| Crystal | Symmetry | System | Theory | Remark | Result | measured |
|---|---|---|---|---|---|---|
| Ag2 Al1 In1 S1 Te3 | P1 | - | DFT (PBEsol) | - | volume per atom 28.8 A^3/atom | - |
| SnO | Pmn21 | +5.4% shear strain between [001] and [010] | r2SCAN+D3(BJ) | doubtful: the differences between the cells may be largely numerical noise or rounding | electron effective mass m* 0.35 mₑ | - |
| C6H10F6N2Si | P2/c | - | HSE06+D3 | - | volume per atom 9.4 A^3/atom | volume 9.40 Å³/atom (100 K, diffraction) |
| Cd4 Hg1 Se3 Te2 | Cm | +3% biaxial strain in the (100) plane | B1WC | doubtful | calculated VBM–CBM gap 0.39 eV | - |
| Cd7 Pb1 S7 Se1 | R3m | - | SevenNet-l3i5 (machine-learned potential) | without LO-TO splitting | highest Γ-point phonon frequency 268 cm^-1 | - |
| Pb4SSeTe2 | P4mm | - | r2SCAN meta-GGA | - | volume per atom 31.7 A^3/atom | - |
| pyrochlore Ca2Ta2O7 | - | +1% uniaxial strain along [110], other dimensions held | DFT (PBEsol) | - | calculated VBM–CBM gap 2.35 eV | - |
| Mn3 Pd1 Pt2 | P3m1 | no spin | vdW-DF-C09 | - | near-Fermi-level density of states (DOS, window half-width ≈ 0.4 eV) 1.438 states/eV per atom | - |